First-principles data

[r2SCAN0] ordered Sc₀.₄Ga₀.₂Al₀.₄N (No. 166), same cell size and shape as Sc₂InAl₂N₅: theoretical smallest direct gap = 3.717 eV
[LDA] LiSrIrH₆ (No. 216): Poisson's ratio (Hill average) = 0.332, longitudinal speed of sound in a polycrystal = 3.739 km/s, transverse speed of sound in a polycrystal = 1.874 km/s, elastic Debye temperature = 288.2 K
[r2SCAN] Ga3AlP2Sb2 (Cmm2), +4.5% uniaxial strain along [001]: lowest optical phonon at the zone centre (negative if imaginary) = 72.56 cm⁻¹
[PBEsol] ordered La₂Se₀.₅S₁.₅Po (No. 8): bulk modulus = 55 GPa
[MS-PBEl] Ga₃NP₂ (No. 44), biaxial ε∥ = +0.8%, (001) plane: energy relative to the unstrained cell = 1.118 meV/atom, mean in-plane stress, positive in tension = 1.035 GPa
[HSE06] Ni₃Sb (No. 194): volume = 12 Å³ per atom [measured: Ni3Sb (Pmmn): volume = 13.02 Å³/atom (diffraction)]
[HSE06+BSE] barium aluminum tantalate (Ba₂AlTaO₆) (No. 225), [001] axis strained uniaxially by +1.5%: binding energy of the lowest direct exciton = 0.705 eV, refractive index at 589 nm with excitons = 2.246
[PBEsol] Pb₂SnNbO₆ (No. 160): lowest optical phonon at the zone centre (negative if imaginary) = -98.35 cm⁻¹
[r2SCAN] BaPdH₆ (No. 166): volume = 12 Å³ per atom
[PBEsol] MgCd₂Te₃ (No. 36), [001] axis strained uniaxially by -0.75% (remark: doubtful): static dielectric constant = 10
[r2SCAN] AuCu3-type YTl₃: elastic constant C44 = 21.53 GPa, Poisson's ratio (Hill average) = 0.349, longitudinal speed of sound in a polycrystal = 2.678 km/s, transverse speed of sound in a polycrystal = 1.290 km/s, elastic Debye temperature = 144.9 K
[PET-OMAD-S (machine-learned potential)] CaMg₂Te₃ (No. 63): volume = 34 Å³ per atom
[vdW-DF-cx] ordered CuAlTe₀.₅Se₀.₅S (No. 1) (remark: doubtful: it includes the strain energy of another functional's geometry): formation energy = -0.6 eV per atom
[PET-OMAD-S (machine-learned potential)] Zr₄BiAs₃Se₄ (No. 8): bulk modulus = 83 GPa
[PBEsol] InCdBiBr6 (P312): volume = 35 Å³ per atom
[SevenNet-l3i5 (machine-learned potential)] Ti₂SiSb₃ (No. 115): lowest optical phonon at the zone centre (negative if imaginary) = 69.67 cm⁻¹
[LDA] ordered YIn₀.₅Al₀.₅N₂ (No. 156): theoretical smallest direct gap = 1.282 eV
[r2SCAN] TiMo₂Ga₉ (No. 69), same cell size and shape as TiMo₂Al₉: mean distance to the nearest neighbour = 2.662 Å, mean distance from the Ga site to its 12 nearest neighbours = 2.777 Å
[vdW-DF3-opt1] SrPdAgGe₂ (No. 22): volume = 20 Å³ per atom
[PBEsol] ScAgZnAl (No. 216), biaxial ε∥ = +3%, (001) plane: lowest optical phonon at the zone centre (negative if imaginary) = 116.2 cm⁻¹
[r2SCAN] ordered Na₀.₅Li₀.₅NiO₂ (No. 2): density = 4.792 g/cm³, mean distance to the nearest neighbour = 1.948 Å, lattice constant a = 2.972 Å, lattice constant b = 4.958 Å, lattice constant c = 5.201 Å, mean distance from Na to its 6 nearest neighbours = 2.254 Å
[PBEsol] NiAl₂ (No. 225): density of states within about 0.4 eV of the Fermi level = 0.451 states/eV per atom, highest zone-centre vibration of the computed cell = 335.5 cm⁻¹
[r2SCAN+SOC] BeCdGe2Bi4 (I-4), on the lattice of BeCdSn2Bi4: density of states within about 0.2 eV of the Fermi level = 0.152 states/eV per atom
[PBEsol] ordered In₀.₅Ga₀.₅Bi (No. 25), same cell size and shape as InGaSb₂: density of states within about 0.2 eV of the Fermi level = 0.404 states/eV per atom, mean Fermi velocity = 10.05 10⁵ m/s
[MS1] Ga₄BP₅ (No. 160): volume = 19 Å³ per atom
[revTPSS] Cs₂KMoF₆ (No. 225): largest spin moment on one atom = 2.588 μB
[AM05] AuSn₂Sb (No. 166): lowest optical phonon at the zone centre (negative if imaginary) = 75.07 cm⁻¹
[r2SCAN] Gd₂N (No. 166): density of states within about 0.2 eV of the Fermi level = 0.575 states/eV per atom, mean Fermi velocity = 3.707 10⁵ m/s, spin polarisation near the Fermi level = 18.65 %, largest spin moment on one atom = 7.156 μB
[PBEsol] BaCaBiF (No. 129): mean electron effective mass = 0.72 electron masses
[r2SCAN] La2Zn2AsSbO2 (P4mm): mean electron effective mass = 0.20 electron masses
[MACE-MPA-0 (machine-learned potential)] ZrNi₆Si₄ (No. 187) (remark: without LO-TO splitting): highest zone-center phonon frequency = 379 cm⁻¹
[MACE-MPA-0 (machine-learned potential)] AgCuMgSnTe4 (I-4): shear modulus (Hill average) = 12.40 GPa, Young's modulus (Hill average) = 33.51 GPa, elastic constant C11 = 47.75 GPa, elastic constant C12 = 34.60 GPa, elastic constant C13 = 31.90 GPa, elastic constant C33 = 46.20 GPa